* ErPO4 (space group I41/amd): r2SCAN+D3 (remark: without LO-TO splitting) maximum zone-center phonon frequency (no LO-TO splitting) 1073 cm⁻¹ [experiment: highest zone-centre phonon = 1058 cm⁻¹ (295 K, micro-Raman)]
* K3NaSn3Se8 (space group P4/nbm): DFT (r2SCAN) atomic volume 31.1 Å³ per atom
* double perovskite tricalcium tungstate: SCAN atomic volume 12.7 Å³ per atom [experiment: volume = 12.91 Å³/atom (diffraction)]
* MgCu2-type cerium dialuminide: DFT (r2SCAN) atomic volume 21.0 Å³ per atom [experiment: volume = 21.74 Å³/atom (diffraction)]
* AlB2-type chromium diboride: DFT (r2SCAN) bulk modulus K 226 GPa [experiment: bulk modulus = 230 GPa (powder, high-pressure X-ray diffraction)]
* tetragonal triuranium silicide: rev-vdW-DF2 magnetic moment 0.00 μB/atom
* Sr$_{3}$Cr$_{2}$O$_{8}$ (space group R$\bar{3}$m, #166): PBEsol+U (remark: on the crystal relaxed again in that, with a U of 2.8 eV on Cr) high-frequency dielectric constant 5.52
* tetragonal iron hemiboride: r2SCAN+D4 atomic volume 9.1 Å³ per atom [experiment: volume = 9.24 Å³/atom (diffraction)]
* EuIrGe$_{3}$ (space group I4mm, #107): PBE+D3 lattice parameter a 4.397 Å, c-axis lattice parameter 10.040 Å [experiment: a = 4.43, c = 10.041 Å (tetragonal BaNiSn3-type, powder XRD)]
* FePS3 (space group C2/m), on the r2SCAN+rVV10 structure: HISS calculated min. direct gap 3.44 eV
* vacancy-ordered layered perovskite caesium bismuth bromide, at the r2SCAN+rVV10 geometry: HISS calculated band gap E$_{g}$ 3.39 eV [experiment: band gap = 2.5 eV]
* aluminium arsenide (AlAs): PBE+D3 atomic volume 22.7 Å³ per atom [experiment: volume = 22.67 Å³/atom (diffraction)]
* CsSbS2 (space group P21/c), on the r2SCAN+rVV10 structure: HLE17 calculated band gap E$_{g}$ 2.23 eV
* Ba$_{3}$Ho$_{2}$P$_{4}$S$_{16}$ (space group Pbcn, #60), r2SCAN-optimized structure: CAM-B3LYP (remark: 4f levels left out) calculated band gap E$_{g}$ 6.33 eV
* rutile SnO2 (space group P42/mnm), on the r2SCAN+rVV10 structure: DFT (r2SCAN) high-frequency dielectric constant 4.09 [experiment: electronic permittivity = 4.1 (approximate value)]
* CdI2-type germanium(II) iodide: rVV10 lattice parameter a 4.302 Å, c-axis lattice parameter 6.865 Å [experiment: a = 4.249 Å (CdI2 type)]
* Zr$_{2}$Ga (space group I4/mcm, #140): hybrid DFT (HSE06) formation energy from the elements -0.52 eV atom⁻¹ [experiment: formation enthalpy = -160 kJ/mol (give or take 0.022, by direct synthesis calorimetry)]
* TlCl (space group Pm-3m): DFT (PBEsol) highest phonon frequency as q → 0 including the nonanalytic term 160 cm⁻¹, Γ-point LO phonon wavenumber 160 cm⁻¹ [experiment: zone-centre LO phonon = 158 cm⁻¹ (infrared reflectivity oscillator fit)]
* rubidium tetrachloroaurate(III) (RbAuCl$_{4}$) (space group C2/c, #15): DFT (r2SCAN) formation energy from the elements -1.14 eV atom⁻¹ [experiment: formation enthalpy = -614 kJ/mol, or -1.06 eV/atom (isoperibol solution calorimetry)]
* palladium(II) iodate (Pd(IO$_{3}$)$_{2}$) (space group Pbca, #61): DFT (r2SCAN) lattice parameter a 6.016 Å, lattice parameter b 6.127 Å, c-axis lattice parameter 14.851 Å [experiment: a = 5.839, b = 6.037, c = 15.071 Å (293 K, diffraction, on the paper's own axes)]
* pyrochlore ytterbium dititanate: BLYP μ$_{spin}$(Yb) 0.77 μB [experiment: ordered moment = 0.87 μB (for Yb, neutron powder diffraction)]
* Ti2AlC MAX phase (space group P63/mmc): DFT (LDA) elastic modulus C$_{33}$ 294 GPa, elastic modulus C$_{44}$ 119 GPa, elastic modulus C$_{66}$ 131 GPa
* δ-dierbium trisulfide (space group P2$_{1}$/m, #11): SCAN (remark: 4f levels left out) calculated min. direct gap 1.78 eV [experiment: band gap = 2.58 eV (monoclinic, single crystal)]
* C15 YFe2 (space group Fd-3m): HSE06+D3 lattice parameter a 7.403 Å [experiment: a = 7.357 Å (C15 cubic Laves phase, 300 K, powder XRD)]
* CsInCl$_{3}$ (space group I4/m, #87): DFT (PBEsol) lattice parameter a 16.859 Å
* γ-CuI (space group F-43m), on the r2SCAN+rVV10 structure: AFQMC, under hydrostatic pressure (remark: in a supercell of 8 atoms, carried to the infinite crystal by the RPA) bulk modulus K 38 GPa [experiment: bulk modulus = 35.5 GPa]
* niobium tin carbide MAX phase (space group P6$_{3}$/mmc, #194): PBE+D3 bulk modulus K 177 GPa [experiment: bulk modulus = 180 GPa (211 MAX phase, hexagonal, powder, 300 K, high-pressure synchrotron XRD in DAC)]
* CeB4 (space group P4/mbm): r2SCAN0 lattice parameter a 7.245 Å, c-axis lattice parameter 4.135 Å [experiment: a = 7.208, c = 4.091 Å]
* double perovskite Ba2MgWO6 (space group Fm-3m): vdW-DF2 (remark: without LO-TO splitting) maximum zone-center phonon frequency (no LO-TO splitting) 742 cm⁻¹ [experiment: highest zone-centre phonon = 812 cm⁻¹ (powder, Raman)]
* disodium metasilicate (Na$_{2}$SiO$_{3}$) (space group Cmc2$_{1}$, #36): r2SCAN+rVV10 formation energy from the elements -2.58 eV atom⁻¹ [experiment: formation enthalpy = -1600 kJ/mol (298 K, Kubaschewski's thermochemical tables)]
* common salt (NaCl): DFT (PBE) lattice parameter a 5.693 Å [experiment: a = 5.64 Å]
* pyrite-type osmium(IV) sulfide (space group Pa$\bar{3}$, #205): BEEF-vdW, with its ensemble's spread formation energy from the elements -0.30 eV atom⁻¹ [experiment: formation enthalpy = -35 kcal/mol (298 K)]